Compound	Space group	System	experimental value	Functional	Remark	Result
GaTi$_4$C$_2$	Cmcm	-	-	r²SCAN	-	ρ 5.21 g/cm^3; energy relative to the most stable decomposition products 36 meV per atom; atomisation energy per atom 6.06 eV atom⁻¹; total density of states (TDOS) at E$_F$ 0.50 per eV per atom
Tm2Rh3Al9H2	Cmcm	no spin	-	r²SCAN	-	atomic volume 15 Å^3/atom
Bi$_2$Pd$_2$Sr	P2$_1$/m	-	-	r²SCAN+rVV10	-	bulk modulus 75 GPa
BiNiO(AsO4)	P-1	-	-	r²SCAN+U+rVV10	-	magnetic moment per atom 0.0 μB/atom
AgBiTe2	R-3m	-	-	r²SCAN	-	magnetic moment per atom 0.0 μB/atom
Bi$_3$SbS$_6$	P2$_1$/m	-	-	r²SCAN+rVV10	-	G-modulus 12 GPa; Young's modulus E 31 GPa
Mg2Al2S5	P-3m1	-	-	r²SCAN+rVV10	-	ρ 2.45 g/cm^3; energy relative to the most stable decomposition products 29 meV per atom; atomisation energy per atom 4.39 eV atom⁻¹
Re$_2$Zr$_4$N	Fd$\bar{3}$m	-	-	r²SCAN	-	G-modulus 83 GPa; Young's modulus E 218 GPa
PtGe2	Pnnm	(101) surface	-	r²SCAN	-	vacuum work function 4.7 eV
ZnInPSe	R3m	start: r²SCAN	-	GW (G₀W₀@r²SCAN)	-	calculated band gap 1.9 eV
Lu2Ge2O7	C2/m	(110) surface	-	G₀W₀@r²SCAN, with the vacuum from r²SCAN	-	electron affinity χ of the lowest-energy surface from G_0W_0 2.44 eV; ionisation energy of the most stable surface (G₀W₀) 9.06 eV
Ti$_2$CSe(10$\bar{1}$0) surface	P6$_3$/mmc	-	-	r²SCAN	on (10−10), next to C and Ti	ΔE‡_diss from H$_2$(g) (r²SCAN) 0.274 eV; DFT-r2SCAN reaction barrier for H$_2$ dissociation from the adsorbed molecular precursor 0.53 eV; H$_2$ dissociation TS energy (r2SCAN) 0.27 eV; DFT-r2SCAN energy of side-by-side H$_2$ dissociation products 0.10 eV
La3Ge2Si2	C2/m	-	-	r²SCAN	-	equilibrium crystal shape (ECS) elongation 1.04; flatness of the Wulff construction 1.088; fractional area of the dominant set of symmetry-equivalent faces on the Wulff polyhedron 30 %; weighted surface energy of the Wulff shape 0.86 J/m^2; ΔE$_f$ (5 nm particle) -0.683 eV atom⁻¹; sphericity of the Wulff shape 0.92
Gd8Lu7VO24	P-1	-	-	r²SCAN	-	ρ 9.00 g/cm^3; energy relative to the most stable decomposition products 53 meV per atom; atomisation energy per atom 7.05 eV atom⁻¹
MgZnS2	P-4m2	(112) surface	-	the study of adsorption in HSE06 (starting from r²SCAN's structures)	-	ΔE$_{ads}$(CO) at the HSE06 level -0.43 eV
Fe$_3$BaAs$_3$	P2$_1$/m	-	-	r²SCAN	-	ΔE$_f$ -0.5 eV atom⁻¹
ScY$_2$N$_3$	Immm	-	-	r²SCAN	-	G-modulus 135 GPa; Young's modulus E 324 GPa
wurtzite GaN	P63mc	-	volume = 11.52 Å³/atom (diffraction)	r²SCAN	-	atomic volume 11 Å^3/atom
V$_2$Mg$_2$CuO$_8$	P2$_1$/c	neutral missing O atom	-	r²SCAN+U	-	net moment change per monovacancy (ΔM$_{vac}$) -2 μB
Hf$_2$CeN$_4$	Cmcm	-	-	r²SCAN+rVV10	-	bulk modulus 222 GPa
Zr$_2$N	P4$_2$/mnm	element: Zr	-	r²SCAN, initial state alone	-	mean initial-state Zr 3d5/2 core-level binding energy 178.65 eV; range of initial-state Zr 3d5/2 binding energies across sites 0.00 eV
CdAg$_2$SiSe$_2$S$_2$	C2	-	-	r²SCAN	-	ρ 5.04 g/cm^3; energy relative to the most stable decomposition products 33 meV per atom; atomisation energy per atom 3.30 eV atom⁻¹
Nb5B6	Cmmm	-	-	r²SCAN	-	ΔE$_f$ -0.8 eV atom⁻¹
Ag2PbGeS4	Ama2	-	band gap = 1.68 eV (orthorhombic)	HSE	-	calculated minimum direct band gap 2.34 eV